According to r2SCAN+rVV10, RbKAuBi [Ama2] has a volume of 36.4 A^3/atom.
At the DFT (r2SCAN) level, Mn3RuIr2Si3 [Amm2] shows a volume of 13.9 A^3/atom.
At the DFT (r2SCAN) level, FeGe2 [Cmce] shows a volume of 15.3 A^3/atom.
At the r2SCAN+rVV10 level, BaCdSe₂ [Pnma] shows a volume of 29.6 A^3/atom.
At the DFT (r2SCAN) level, NaNbVI6 [P42/m] shows a volume of 36.2 A^3/atom.
As measured, BaYCuTe3 (Cmcm) has a volume of 30.44 Å³/atom (diffraction). At the r2SCAN+rVV10 level, BaYCuTe₃ [Cmcm] shows a volume of 30.9 A^3/atom.
According to DFT (r2SCAN), Sr2MnOS3 [P1] has a volume of 22.9 A^3/atom.
According to r2SCAN+rVV10, TiTa₂O₇ [P6₃/mmc] has a volume of 13.2 A^3/atom.
According to DFT (r2SCAN), Mg₂MnRuN₄ [Cm] has a volume of 9.4 A^3/atom.
At the r2SCAN+rVV10 level, Co₂BPSe₆ [P4₂nm] shows a volume of 22.4 A^3/atom.
At the r2SCAN+rVV10 level, YC [Cc] shows a volume of 17.1 A^3/atom.
According to HSEsol, CsLi₃TiS₄ [R3m] has a volume of 26.1 A^3/atom.
According to DFT (r2SCAN), Ca₂Fe₃RhAs₄ [P4₂/mcm] has a volume of 18.3 A^3/atom.
According to r2SCAN+U, Fe₃GaO₆ [Pna2₁] has a volume of 10.6 A^3/atom.
At the DFT (r2SCAN) level, CuGaAl₂O₅ [C2/m] shows a volume of 10.1 A^3/atom.
At the DFT (r2SCAN) level, La₂BiS [R3̄m] shows a volume of 30.9 A^3/atom.
According to r2SCAN+rVV10, Ga3Br5 [R3] has a volume of 32.6 A^3/atom.
According to r2SCAN+rVV10, CoScVS₄ [C2/m] has a volume of 17.5 A^3/atom.
At the r2SCAN+rVV10 level, TiSiOF₆ [P1̄] shows a volume of 14.5 A^3/atom.
According to DFT (r2SCAN), TiMo₆Co [R3̄m] has a volume of 15.1 A^3/atom.
At the DFT (r2SCAN) level, Cu₅MoO₄ [P4/mmm] shows a volume of 12.7 A^3/atom.
Measurements on WO2 (P21/c) find a volume of 11.09 Å³/atom (diffraction). At the r2SCAN+U level, tungsten dioxide [Pnma] shows a volume of 13.2 A^3/atom.
According to DFT (r2SCAN), CsCrAs [P4/nmm] has a volume of 29.4 A^3/atom.
At the DFT (r2SCAN) level, RhHfO2(BO3) [Cc] shows a volume of 9.9 A^3/atom.